First-principles data

Compound & Space group & System & Method & Remark & Result & experiment \\
\hline
Nb2TaCN2 & I4mm & on the lattice of Nb2VCN2 & DFT (LDA) & - & electronic DOS in a window of about ±0.2 eV centered on the Fermi energy 0.431 states/eV per atom & - \\
ZrSeTe & - & isolated sheet & DFT (LDA) & - & electron work function 5.12 eV & - \\
CuNbP2 & #166 & - & DFT-PBEsol & - & calculated density 6.192 g/cc; mean nearest-neighbor separation 2.494 angstrom; lattice parameter along the a axis 3.095 angstrom; unit cell dimension c 21.18 angstrom; ⟨d⟩ from the Cu site to its 12 NNs 2.786 angstrom & - \\
zinc-blende GaAs & F-43m & -1.5% uniaxial strain along [111] & PBE+D3(BJ) & without LO-TO splitting & highest Γ-point phonon frequency 273 cm^-1 & unstrained GaAs (F-43m): highest zone-centre phonon 267.5 cm⁻¹ (zone-centre TO phonon) \\
SrAl2HfO6 & #155 & at 16 GPa & DFT-r2SCAN & - & CBM effective mass 0.92 m_e & - \\
ZnPtAs2 & #160 & - & PET-MAD-S 1.6 (machine-learned potential) & - & compression modulus 79 GPa & - \\
HfZrNb2O8 & #21 & - & DFT-PBE & - & E_f -2.96 eV/atom & - \\
lutetium pyrosilicate & #227 & -1% uniaxial strain along [110] & DFT-r2SCAN & - & calculated density 7.996 g/cc; mean nearest-neighbor separation 1.875 angstrom; minimum first-shell coordination distance d_min of Si 1.797 angstrom; longest Si–neighbour distance in the first coordination sphere 1.820 angstrom; mean ε_trans 0.262 % & unstrained Lu2Si2O7 (type C (monoclinic), C2/m): density 6.1 g/cm³ (powder, X-ray density) \\